Computed values

When a (100) slab of ordered In0.2Al0.8Sb (I-4) (19.7 Å slab) is calculated with r²SCAN, the electron affinity is 4.26 eV.

When TaCoP (Pnma) is calculated with PBEsol+DMFT, the calculated band gap is 0.00 eV.

We ran GGA-PBEsol on SrCaGe (P-62m) and found that its shear modulus (Hill average) is 24.93 GPa, its Young's modulus (Hill average) is 60.64 GPa, its elastic constant C11 is 64.24 GPa, its elastic constant C12 is 22.85 GPa, its elastic constant C13 is 19.53 GPa and its elastic constant C33 is 68.10 GPa.

We ran HSE on Hf5CrN6 (P2/m) and found that its density of states within about 0.4 eV of the Fermi level is 0.244 states/eV per atom, its spin polarisation near the Fermi level is -7.67 % and its largest spin moment on one atom is 2.365 μB.

When YPd2Si (P63/mmc) is calculated with PET-OMAD-S (machine-learned potential), the volume is 17.6 Å³/atom.

We ran r²SCAN on neutral V_{As} in GaPd7As2 (I4/mmm) (30-atom supercell, referenced to the pure elements) and found that its defect formation energy is 2.04 eV.

When ordered Sn0.5Ge0.5S2 (I-4) is calculated with HSE, the energy of formation is -0.37 eV/atom.

We ran optB88-vdW on Heusler AlCo2Ti (Fm-3m) and found that its density of states within about 0.4 eV of the Fermi level is 0.578 states/eV per atom, its spin polarisation near the Fermi level is 42.67 % and its largest spin moment on one atom is 0.580 μB. Measurements on it find an ordered moment of 0.35 μB (for Co).

We ran r²SCAN on a (100) slab of Rb2PBr5 (I4mm) (7.7 Å slab) and found that its mean distance to the nearest neighbour is 2.744 Å, its distance between the film's outermost nuclei is 7.352 Å and its shortest distance between two atoms is 2.249 Å.

We ran HSE on Rb3PoH (R-3m) and found that its calculated widest gap near the Fermi level is 2.816 eV and its calculated gap between filled and empty levels is 2.816 eV.

When In5Y4La (P4/mmm) is calculated with r²SCAN, the density of states within about 0.4 eV of the Fermi level is 0.547 states/eV per atom.

When neutral Ti_{Rh} (next to 4 Rh and 8 Ti) in Rh3TaTi2 (P4/mmm) (24-atom host supercell) is calculated with r²SCAN, the density of states within about 0.4 eV of the Fermi level is 0.840 states/eV per atom.

We ran HSE on a neutral Ta vacancy (8-fold site) in Ta5BGe3 (P63/mcm) (36-atom cell, from the pure elements) (remark: doubtful: it includes the strain energy of another functional's geometry) and found that its defect formation energy is 0.93 eV.

When a (100) slab of Bi2MnTi4 (I4/mcm) (10.4 Å slab) is calculated with GGA-PBEsol, the net moment is 0.11 μB/atom.

We ran r²SCAN on a neutral V-on-Nb antisite (site 2 of 2) in Nb2WVS8 (Pmm2) (24-atom cell) and found that its spin polarisation near the Fermi level is -32.98 % and its largest spin moment on one atom is 1.336 μB.

We ran r2SCAN+rVV10 on Mg_{V} in alpha-vanadium pentoxide (Pmmn) (substituted fraction x = 1/8) (remark: doubtful: this method may have relaxed the cell to another structure than the given one) and found that its calculated widest gap near the Fermi level is 1.398 eV and its calculated gap between filled and empty levels is 1.398 eV. In the lab, undoped V2O5 (Pmmn) shows a band gap of 2.1 eV.

We ran HSE on a (010) slab of AuKSe (Cmcm) (16.3 Å slab) and found that its calculated smallest direct gap is 2.788 eV.

We ran r2SCAN+SOC on Cd_{Ag} in Al6Ag (R-3m) (substituted fraction x = 1/4) and found that its substitution energy is 0.44 eV.

When neutral Ni_{Rh} (site 2 of 3) in Al6NiRh3 (P3m1) (30-atom host supercell) is calculated with r²SCAN, the density of states within about 0.4 eV of the Fermi level is 0.435 states/eV per atom.

When a neutral Ni-on-Ag antisite in NiAgS4 (P2/c) (24-atom cell, from the pure elements) is calculated with HSE (remark: doubtful: it includes the strain energy of another functional's geometry), the defect formation energy is -0.59 eV.

We ran HSE on neutral N_{i} in Ni3VSe4 (P-43m) (32-atom host supercell) and found that its density of states within about 0.4 eV of the Fermi level is 0.454 states/eV per atom.

We ran GGA-PBEsol on a (001) slab of Pt12W (Im-3) (7.4 Å slab) and found that its work function is 5.67 eV.

When Cs_{Rb} (site 1 of 2) in rubidium chloride (R3m) (substituted fraction x = 1/14) is calculated with r²SCAN, the lattice constant a is 4.578 Å, the lattice constant c is 24.20 Å, the mean distance from the doped site to its 6 nearest neighbours is 3.409 Å and the change in volume per atom is 1.388 %.

When Cs_{K} in potassium hexafluoroiridate(IV) (P-3m1) (substituted fraction x = 1/6) is calculated with HISS (remark: doubtful: the cells may differ in a second way, such as a distortion that only some of them made, so their differences needn't come from the stated change), the calculated widest gap near the Fermi level is 3.379 eV, the calculated gap between filled and empty levels is 3.379 eV and the largest spin moment on one atom is 0.639 μB.

When Au_{Ag} in AgCoRu6 (P4/mmm) (substituted fraction x = 1/4) is calculated with r2SCAN+SOC, the substitution energy is -0.88 eV.

We ran GGA-PBEsol on a (100) slab of NiRb2Cl5 (I4mm) (17.6 Å slab) and found that its net moment is 0.12 μB/atom.

When neutral Li_{i} in double perovskite IrLa2NaO6 (40-atom host supercell) is calculated with r2SCAN+D3(BJ), the net spin moment of the cell is 7 μB and the largest spin moment on one atom is 0.929 μB.

We ran r2SCAN+rVV10 on Ta_{Ti} (next to 1 C) in GaTi3C (C2/m) (substituted fraction x = 1/18) and found that its substitution energy is 0.30 eV.

When neutral V_{Si} (site 1 of 2) in ordered Sn0.2Ge0.6Si0.2 (Imm2) (30-atom supercell, referenced to the pure elements) is calculated with GGA-PBEsol, the defect formation energy is 2.57 eV.

When Ni substituting for Nb in AlB2-type NbB2 (P6/mmm) (1 in 8) is calculated with r²SCAN, the lattice constant a is 3.084 Å, the lattice constant c is 3.331 Å, the mean distance from the doped site to its 12 nearest neighbours is 2.446 Å and the change in volume per atom is -0.405 %.

We ran HSE on CaBa11Si24 (R-3m) and found that its density of states within about 0.4 eV of the Fermi level is 0.472 states/eV per atom.

We ran SCAN+rVV10 on a (110) film of TiTaMnIr (about 9 Å thick, with Co for the outermost Ir) (remark: doubtful) and found that its work function is 4.37 eV.